Computed values

Task: estimate the DFT-r2SCAN result for Sr₂AgN (strontium silver nitride) (Cmcm).
Answer: atomic volume 24.2 Å3/atom

Q: What does r2SCAN+rVV10 give for C₇H₄Ag₂O₆S (C2/c)?
A: The atomic volume is 10.5 Å3/atom.

Task: estimate the r2SCAN+rVV10 result for intermetallic Sr₂Au₂Bi (Immm).
Answer: atomic volume 28.0 Å3/atom

Task: estimate the DFT-r2SCAN result for Pt₁₄CuGe (platinum copper germanide) (Cmmm).
Answer: atomic volume 15.2 Å3/atom

Q: What does r2SCAN+rVV10 give for Bi₃SrO₄Cl₃ (I4mm)?
A: The atomic volume is 18.8 Å3/atom.

Q: What does DFT-r2SCAN give for BaY2CrN4 (Cmcm)?
A: The atomic volume is 15.4 Å3/atom.

Task: estimate the DFT-r2SCAN result for Ta₃Ni₂₀B₆ (tantalum nickel boride) (Fm3̄m).
Answer: atomic volume 10.0 Å3/atom

Task: estimate the r2SCAN+rVV10 result for MnCuTlTe₂Se (P2₁/m).
Answer: atomic volume 24.9 Å3/atom

Task: estimate the DFT-r2SCAN result for Na2US3 (C2/m).
Answer: atomic volume 23.2 Å3/atom

Task: estimate the DFT-r2SCAN result for intermetallic BaCu₂Ga₃ (Cmcm).
Answer: atomic volume 18.6 Å3/atom

Q: What does DFT-r2SCAN give for intermetallic ScHfIn₂ (P4/mmm)?
A: The atomic volume is 21.7 Å3/atom.

Task: estimate the DFT-r2SCAN result for intermetallic MgIn₂Sn (P4/mmm).
Answer: atomic volume 24.7 Å3/atom

Task: estimate the r2SCAN+rVV10 result for ReF5 (C2/c).
Answer: atomic volume 13.0 Å3/atom

Q: What does DFT-r2SCAN give for ZrHfON₂ (I4mm)?
A: The atomic volume is 17.5 Å3/atom.

Q: What does DFT-r2SCAN give for intermetallic Y₂Pd₁₂Ga₇ (P3̄)?
A: The atomic volume is 16.5 Å3/atom.

Task: estimate the DFT-r2SCAN result for CrCoB₃ (chromium cobalt boride) (Cmcm).
Answer: atomic volume 7.7 Å3/atom

Measurements on BaZnCl4 (Pbcn) find a volume of 28.37 Å³/atom (diffraction).
Q: What does r2SCAN+rVV10 give for BaZnCl₄ (barium zinc chloride) (Pnna)?
A: The atomic volume is 27.9 Å3/atom.

Q: What does DFT-r2SCAN give for BaAg₂O₄ (barium silver oxide) (I4₁/a)?
A: The atomic volume is 15.1 Å3/atom.

Task: estimate the DFT-r2SCAN result for intermetallic Zr₂AuGa₂ (P4/mbm).
Answer: atomic volume 18.4 Å3/atom

Q: What does r2SCAN+rVV10 give for C6H4Cu2N4S2 (P21/c)?
A: The atomic volume is 12.8 Å3/atom.

Q: What does r2SCAN+rVV10 give for Na2SnHBr5 (Cmc21)?
A: The atomic volume is 26.9 Å3/atom.

Experimentally, Gd(NO3)3·6H2O (P-1) has a volume of 9.97 Å³/atom (173 K, diffraction).
Q: What does r2SCAN+rVV10 give for Gd(NO3)3·6H2O (P-1)?
A: The atomic volume is 9.4 Å3/atom.

Q: What does r2SCAN+U give for HgCrNpO6 (C2/c)?
A: The atomic volume is 13.8 Å3/atom.

Task: estimate the DFT-r2SCAN result for NiPd2Zn5 (I4/mmm).
Answer: atomic volume 13.3 Å3/atom

Task: estimate the DFT-r2SCAN result for intermetallic Hf₆NbIn₅ (Cmmm).
Answer: atomic volume 21.2 Å3/atom

Q: What does DFT-r2SCAN give for intermetallic InGa₁₂Al₆ (R3̄m)?
A: The atomic volume is 18.5 Å3/atom.

Q: What does DFT-r2SCAN give for Ni3RhAl4 (P4/mmm)?
A: The atomic volume is 12.1 Å3/atom.

Q: What does DFT-r2SCAN give for TaNbRu₂Sb₂ (tantalum niobium ruthenium antimonide) (Pm)?
A: The atomic volume is 19.5 Å3/atom.

Q: What does DFT-r2SCAN give for intermetallic Zr₂CuIn₃ (Cm)?
A: The atomic volume is 20.5 Å3/atom.

Q: What does DFT-r2SCAN give for Cs₂RbZnF₆ (cesium rubidium zinc fluoride) (Fm3̄m)?
A: The atomic volume is 19.2 Å3/atom.

Q: What does r2SCAN+rVV10 give for Ba₃Au₃As₂ (barium gold arsenide) (Cmcm)?
A: The atomic volume is 29.4 Å3/atom.

Q: What does DFT-r2SCAN give for intermetallic Au₄InGa₂ (R3̄m)?
A: The atomic volume is 20.4 Å3/atom.